Lattice constant c: theory against experiment

fct FePt. Experiment gives 3.72 Å (diffraction), 3.722 Å (ordered FePt, small tetragonal cell) and 3.7 Å. Calculations give 3.767 Å with DFT (PBE), 3.749 Å with HSE06 hybrid DFT, 3.749 Å with PBE0, 3.728 Å with r2SCAN meta-GGA, 3.598 Å with DFT-LDA, 3.717 Å with DFT (PBEsol), 3.787 Å with rVV10 and 3.712 Å with r2SCAN+rVV10.

YPdCd (P-62m). Experiment gives 3.847 Å (Guinier powder X-ray diffraction). Calculations give 3.844 Å with r2SCAN meta-GGA and 3.858 Å with DFT (PBEsol).

rhombohedral LaCrO3. Experiment gives 13.354 Å (diffraction). Calculations give 13.12 Å with DFT (PBEsol), 13.28 Å with r2SCAN meta-GGA and 13.31 Å with DFT (PBE).

RhBO3 (R-3c). Measurements give 14.349 Å (calcite). Calculations give 14.43 Å with r2SCAN meta-GGA and 14.28 Å with DFT (PBEsol).

LiLuF4 (I41/a). In the lab it is 10.59 Å (scheelite type), 10.55 Å and 10.52 Å (single crystal). Calculations give 10.65 Å with DFT (PBE), 10.5 Å with r2SCAN+D4, 10.6 Å with optB88-vdW, 10.58 Å with PBE0, 10.48 Å with DFT (PBEsol), 10.33 Å with DFT-LDA, 10.54 Å with r2SCAN meta-GGA and 10.57 Å with HSE06 hybrid DFT.

LiCo6Ge6 (P6/mmm). In the lab it is 7.729 Å (single crystal, X-ray diffraction). Calculations give 7.582 Å with DFT (PBEsol) and 7.666 Å with DFT (PBE).

CaB2C2 (I4/mcm). Measurements give 7.415 Å (X-ray powder diffraction). Calculations give 7.422 Å with HSE06 hybrid DFT, 7.44 Å with DFT (PBE) and 7.392 Å with r2SCAN meta-GGA.

ErNiAl (P-62m). Measurements give 3.801 Å (296 K, X-ray diffraction) and 3.8 Å (polycrystal, powder X-ray diffraction). Calculations give 3.757 Å with DFT (PBEsol).

NdTlMo2O8 (P4/nnc). Experiment gives 9.519 Å (single crystal, 295 K, single-crystal X-ray diffraction). Calculations give 9.5 Å with DFT (PBEsol).

hcp Cd. Measurements give 5.618 Å (distorted hcp, 299 K) and 5.618 Å. Calculations give 5.571 Å with PBE0, 5.702 Å with vdW-DF3-opt2, 5.486 Å with HSEsol, 5.729 Å with rVV10, 5.541 Å with DFT (PBEsol), 5.791 Å with r2SCAN meta-GGA, 5.636 Å with HSE06 hybrid DFT and 5.692 Å with DFT (PBE).

Ag6GeSO8 (I41/amd). Measurements give 18.063 Å (diffraction). Calculations give 18.29 Å with r2SCAN meta-GGA.

Dion–Jacobson RbCa2Nb3O10. Measurements give 14.911 Å (Dion-Jacobson). Calculations give 15.24 Å with DFT (PBE).